HfV2O7 (Pa-3), H substituting for O (next to 2 V), 1 in 28 | DD-r2SCANH (remark: doubtful) | calculated largest spacing between adjacent energy levels near the Fermi level: 2.866 eV
trigonal Zn<sub>3</sub>S<sub>2</sub>Te (#156) | PBEsol | calculated largest spacing between adjacent energy levels near the Fermi level: 0.247 eV | calculated E<sub>LUMO</sub> − E<sub>HOMO</sub>: 0.247 eV
trigonal Co<sub>2</sub>CaP<sub>2</sub> (#154) | HSE06 (remark: doubtful: the k-points may have missed a band edge, or a crossing of bands) | calculated largest spacing between adjacent energy levels near the Fermi level: 0.775 eV | calculated E<sub>LUMO</sub> − E<sub>HOMO</sub>: 0.775 eV
tetragonal Ba<sub>3</sub>SiO<sub>5</sub> (#140), Ge<sub>Si</sub>, 1-in-8 replacement | HSE06 | calculated largest spacing between adjacent energy levels near the Fermi level: 5.025 eV | calculated E<sub>LUMO</sub> − E<sub>HOMO</sub>: 5.025 eV
monoclinic Al<sub>2</sub>GaP<sub>2</sub>Sb (#8), P<sub>Sb</sub><sup>0</sup>, simulation box of 54 atoms | r2SCAN+D3(BJ) | calculated largest spacing between adjacent energy levels near the Fermi level: 1.173 eV | calculated E<sub>LUMO</sub> − E<sub>HOMO</sub>: 1.173 eV
monoclinic SnGe<sub>4</sub>O<sub>9</sub> (#5), Ge<sub>i</sub><sup>0</sup>, simulation box of 28 atoms | PBE0 (remark: doubtful) | calculated largest spacing between adjacent energy levels near the Fermi level: 2.080 eV
monoclinic CoC<sub>4</sub>N<sub>2</sub>H<sub>8</sub>O<sub>4</sub> (#12) | HSE06+D3(BJ) | calculated largest spacing between adjacent energy levels near the Fermi level: 3.414 eV | calculated E<sub>LUMO</sub> − E<sub>HOMO</sub>: 3.414 eV | highest spin moment of any atom: 2.708 μ_B
RaCdSbF (P4/nmm), neutral Sb-on-Cd antisite, 32-atom cell | r2SCAN | calculated largest spacing between adjacent energy levels near the Fermi level: 0.354 eV | calculated E<sub>LUMO</sub> − E<sub>HOMO</sub>: 0.000 eV
orthorhombic V<sub>2</sub>Mg<sub>3</sub>O<sub>8</sub> (#64), Pt<sub>V</sub>, 1-in-4 replacement | HSE06 | calculated largest spacing between adjacent energy levels near the Fermi level: 2.595 eV | calculated E<sub>LUMO</sub> − E<sub>HOMO</sub>: 2.595 eV | total magnetic moment per cell: 1 μ_B | highest spin moment of any atom: 0.408 μ_B; vs experiment: undoped V2Mg3O8 (Cmce): optical gap = 3.85 eV (fundamental absorption boundary, optical absorption)
HfSeHBr, atomically thin sheet | HISS | calculated largest spacing between adjacent energy levels near the Fermi level: 3.409 eV | calculated E<sub>LUMO</sub> − E<sub>HOMO</sub>: 3.409 eV
roquesite (InCuS<sub>2</sub>), Ge<sub>Cu</sub>, 1-in-8 replacement | HSE06 | calculated largest spacing between adjacent energy levels near the Fermi level: 0.928 eV | calculated E<sub>LUMO</sub> − E<sub>HOMO</sub>: 0.000 eV; vs experiment: undoped InCuS2 (chalcopyrite, I-42d): band gap = 1.5 eV
tetragonal Pb<sub>8</sub>S<sub>3</sub>Se<sub>4</sub>Te (#123) | HSE06 | calculated largest spacing between adjacent energy levels near the Fermi level: 0.594 eV | calculated E<sub>LUMO</sub> − E<sub>HOMO</sub>: 0.594 eV
Zn3Mo2O9 (P21/m), Pt substituting for Zn (site 2 of 3), 1 in 6 | HSE06 | calculated largest spacing between adjacent energy levels near the Fermi level: 3.200 eV | calculated E<sub>LUMO</sub> − E<sub>HOMO</sub>: 3.200 eV
Ba2ZrTiO6 (P4mm), neutral O vacancy (next to 1 Ti and 1 Zr), 30-atom cell | r2SCAN (remark: doubtful: the moment doesn't fit the electron count, so bands are partly filled on this k-mesh) | calculated largest spacing between adjacent energy levels near the Fermi level: 2.306 eV | calculated E<sub>LUMO</sub> − E<sub>HOMO</sub>: 0.000 eV; vs experiment: undoped Ba2ZrTiO6 (alloy, Pm-3m): band gap = 3.3 eV (diffuse reflectance)
tetragonal BeGeAs<sub>2</sub> (#122) | PBEsol | calculated largest spacing between adjacent energy levels near the Fermi level: 0.538 eV | calculated E<sub>LUMO</sub> − E<sub>HOMO</sub>: 0.538 eV
monoclinic SnCdNa<sub>2</sub>O<sub>4</sub> (#10), V<sub>Na</sub><sup>0</sup> (site 1 of 2), simulation box of 32 atoms | HSE06 | calculated largest spacing between adjacent energy levels near the Fermi level: 2.471 eV | calculated E<sub>LUMO</sub> − E<sub>HOMO</sub>: 0.039 eV | total magnetic moment per cell: 1 μ_B | highest spin moment of any atom: 0.144 μ_B
tetragonal TiCu<sub>2</sub>Ag<sub>2</sub>S<sub>4</sub> (#121), P<sub>S</sub>, 1-in-16 replacement | N12 (remark: doubtful: the moment doesn't fit the electron count, so bands are partly filled on this k-mesh) | calculated largest spacing between adjacent energy levels near the Fermi level: 1.333 eV | calculated E<sub>LUMO</sub> − E<sub>HOMO</sub>: 0.000 eV
rhombohedral LiSbF<sub>6</sub> (#148), Zn<sub>Li</sub>, 1-in-4 replacement | HSE06 | calculated largest spacing between adjacent energy levels near the Fermi level: 6.284 eV | calculated E<sub>LUMO</sub> − E<sub>HOMO</sub>: 0.000 eV
KScTl2I6 (R3), Cl substituting for I (site 1 of 2), 1 in 18 | WC | calculated largest spacing between adjacent energy levels near the Fermi level: 2.206 eV | calculated E<sub>LUMO</sub> − E<sub>HOMO</sub>: 2.206 eV
wurtzite AlN, Br<sub>N</sub>, 1-in-36 replacement | HSE06 | calculated largest spacing between adjacent energy levels near the Fermi level: 4.983 eV | calculated E<sub>LUMO</sub> − E<sub>HOMO</sub>: 0.069 eV; vs experiment: undoped AlN (wurtzite, P63mc): band gap = 6.23 eV
tetragonal Cd<sub>12</sub>Be<sub>3</sub>AsSe<sub>14</sub> (#82) | HSE06 | calculated largest spacing between adjacent energy levels near the Fermi level: 1.157 eV | calculated E<sub>LUMO</sub> − E<sub>HOMO</sub>: 0.238 eV | highest spin moment of any atom: 0.279 μ_B
spinel Mg<sub>2</sub>GeO<sub>4</sub> | r2SCAN | calculated largest spacing between adjacent energy levels near the Fermi level: 4.127 eV | calculated E<sub>LUMO</sub> − E<sub>HOMO</sub>: 4.127 eV; vs experiment: Mg2GeO4 (spinel, Fd-3m): optical gap = 5.1 eV (film, spectroscopic ellipsometry)
orthorhombic RbFrSb<sub>3</sub> (#69) | r2SCAN | calculated largest spacing between adjacent energy levels near the Fermi level: 0.387 eV | calculated E<sub>LUMO</sub> − E<sub>HOMO</sub>: 0.387 eV
tetragonal NbTlNa<sub>2</sub>O<sub>4</sub> (#121) | HSE06 | calculated largest spacing between adjacent energy levels near the Fermi level: 4.585 eV | calculated E<sub>LUMO</sub> − E<sub>HOMO</sub>: 4.585 eV
monoclinic HfAg<sub>2</sub>Fr<sub>2</sub>Se<sub>4</sub> (#5), Hg<sub>Ag</sub> (site 1 of 2), 1-in-8 replacement | DD-RSH-CAM | calculated largest spacing between adjacent energy levels near the Fermi level: 1.481 eV | calculated E<sub>LUMO</sub> − E<sub>HOMO</sub>: 0.915 eV | total magnetic moment per cell: 1 μ_B | highest spin moment of any atom: 0.232 μ_B
rhombohedral Sc<sub>2</sub>MgGeO<sub>6</sub> (#146), Y<sub>Sc</sub> (site 1 of 2), 1-in-14 replacement | vdW-DF3-opt1 | calculated largest spacing between adjacent energy levels near the Fermi level: 4.344 eV | calculated E<sub>LUMO</sub> − E<sub>HOMO</sub>: 4.344 eV
tetragonal PtS (#84) | DD-RSH-CAM | calculated largest spacing between adjacent energy levels near the Fermi level: 1.234 eV | calculated E<sub>LUMO</sub> − E<sub>HOMO</sub>: 1.234 eV; vs experiment: PtS (tetragonal, B17, P42/mmc): band gap = 0.64 eV (polycrystal, thermal gap, p-type)
cubic AlIrZrMg (#216), Ga<sub>Al</sub>, 12.5% Ga-doped | TASK | calculated largest spacing between adjacent energy levels near the Fermi level: 1.547 eV | calculated E<sub>LUMO</sub> − E<sub>HOMO</sub>: 1.547 eV
6H-SiC, Mo<sub>Si</sub> (site 3 of 3), 1-in-24 replacement | HISS (remark: doubtful) | calculated largest spacing between adjacent energy levels near the Fermi level: 1.904 eV; vs experiment: undoped SiC (6H, P63mc): band gap = 3.0 eV (UV-Vis-NIR transmission)
monoclinic U<sub>2</sub>Cs<sub>2</sub>O<sub>7</sub> (#12), O<sub>i</sub><sup>0</sup>, simulation box of 33 atoms | AK13 | calculated largest spacing between adjacent energy levels near the Fermi level: 1.715 eV | calculated E<sub>LUMO</sub> − E<sub>HOMO</sub>: 1.715 eV
Cd3B2O6 (P-1) | DD-r2SCANH | calculated largest spacing between adjacent energy levels near the Fermi level: 4.749 eV | calculated E<sub>LUMO</sub> − E<sub>HOMO</sub>: 4.749 eV
chalcopyrite CdGeAs<sub>2</sub>, Fe<sub>Cd</sub>, 1-in-8 replacement | HSE06 | calculated largest spacing between adjacent energy levels near the Fermi level: 0.532 eV | calculated E<sub>LUMO</sub> − E<sub>HOMO</sub>: 0.532 eV | total magnetic moment per cell: 4 μ_B | highest spin moment of any atom: 3.469 μ_B; vs experiment: undoped CdGeAs2 (chalcopyrite, I-42d): band gap = 0.53 eV (298 K)